Simulation summary

crystal & symmetry & system & theory & average volume per atom [Å³ per atom] & lab value \\
\hline
hexagonal BiAgO$_2$ & P6$_3$/mmc & - & DFT (PBE) & 18.9 & - \\
monoclinic CdMg$_2$ZnS$_3$Se & Cm & biaxial ε$_∥$ = -1.2%, (001) plane & PBEsol+D3(BJ) & 22.2 & - \\
monoclinic TiWIn$_6$ & C2/m & - & PET-OMat-S (machine-learned potential) & 21.1 & - \\
h-BN & P6$_3$/mmc & biaxial ε$_∥$ = -3%, (0001) plane & rev-vdW-DF2 & 8.4 & unstrained BN (P63/mmc): volume 9.04 Å³/atom (diffraction) \\